{"formula": "tetragonal FeMnNi", "sg": "I4mm, #107", "xc": "PET-OMat-S (machine-learned potential)", "remark": "not the ground state", "shear modulus (Hill average) [GPa]": 66.26, "Young's modulus (Hill average) [GPa]": 161.6, "elastic constant C11 [GPa]": 229.8, "elastic constant C12 [GPa]": -18.48, "elastic constant C13 [GPa]": 70.63, "elastic constant C33 [GPa]": 160.3, "measured": "FeMnNi (alloy, Fm-3m): shear modulus = 76.1 GPa (293 K)"}
{"formula": "rhombohedral AlAsBSb", "sg": "R3m, #160", "case": "(11-20) surface, d_slab = 7.8 Å", "xc": "r²SCAN", "electron affinity [eV]": 4.42}
{"formula": "orthorhombic ordered TaAs0.5P0.5", "sg": "Imm2, #44", "case": "(010) surface, d_slab = 5.1 Å", "xc": "PET-MAD-S 1.6 (machine-learned potential)", "surface energy [J/m²]": 2.76}
{"formula": "orthorhombic CoGe2Pd", "sg": "Pmn21, #31", "case": "(100) surface, d_slab = 6.8 Å", "xc": "PBEsol", "mean distance to the nearest neighbour [Å]": 2.329, "distance between the film's outermost nuclei [Å]": 5.215, "shortest distance between two atoms [Å]": 2.267}
{"formula": "rhombohedral Cl4LaRb", "sg": "R-3m, #166", "xc": "PBE+D3(BJ)", "shear modulus (Hill average) [GPa]": 10.13, "Young's modulus (Hill average) [GPa]": 26.88, "elastic constant C11 [GPa]": 42.35, "elastic constant C12 [GPa]": 24.38, "elastic constant C13 [GPa]": 18.77}
{"formula": "rhombohedral NaO2Y", "sg": "R-3m, #166", "case": "(11-20) surface, d_slab = 6.8 Å", "xc": "PBE", "surface energy [J/m²]": 1.31}
{"formula": "cubic CGeSn14", "sg": "F-43m, #216", "xc": "PBEsol", "volume [Å³ per atom]": 31.1}
{"formula": "monoclinic SSeZr", "sg": "C2/m, #12", "case": "neutral S-on-Se antisite defect (S(Se)), 36-atom simulation cell, with respect to the elemental phases", "xc": "r2SCAN+D3(BJ)", "defect formation energy [eV]": -0.42}
{"formula": "trigonal CoNiPd", "sg": "P3m1, #156", "case": "(11-20) surface, d_slab = 6.5 Å", "xc": "PBEsol", "surface energy [J/m²]": 2.16}
{"formula": "Ge5Si3", "sg": "P3m1", "xc": "r²SCAN", "lattice constant a [Å]": 3.935, "lattice constant c [Å]": 12.92}
{"formula": "CsCl", "sg": "Pm-3m", "case": "Se substituting for Cl, 1 in 16", "xc": "PBEsol", "net spin moment of the cell [μB]": 1, "largest spin moment on one atom [μB]": 0.928}
{"formula": "monoclinic O3SrTe", "sg": "P21/m, #11", "xc": "r²SCAN", "hole mass (harmonic mean over directions) [m_e]": 0.496}
{"formula": "rhombohedral AlGaIn2S6", "sg": "R3, #146", "xc": "PBEsol", "density [g/cm³]": 4.404, "mean distance to the nearest neighbour [Å]": 2.418, "lattice constant a [Å]": 6.328, "lattice constant c [Å]": 16.92, "mean distance from Ga to its 6 nearest neighbours [Å]": 2.488, "mean distance from Al to its 6 nearest neighbours [Å]": 2.435}
{"formula": "Ga2AlSbAs2", "sg": "Cm", "case": "Ge substituting for As (next to 1 Al and 3 Ga), 12.5% Ge", "xc": "r²SCAN", "lattice constant a [Å]": 13.70, "lattice constant b [Å]": 4.102, "lattice constant c [Å]": 5.846, "mean distance from the doped site to its 4 nearest neighbours [Å]": 2.439, "change in volume per atom [%]": 0.068}
{"formula": "trigonal CdHgSSe", "sg": "P3m1, #156", "case": "(11-20) surface, d_slab = 4.2 Å", "xc": "PBEsol", "electron affinity [eV]": 3.96}
{"formula": "monoclinic GeSSeSn", "sg": "Pm, #6", "case": "Ga replacing Ge (Ga(Ge)) (next to 3 S), on 1 of 8 sublattice sites", "xc": "rVV10", "substitution energy [eV]": 0.29}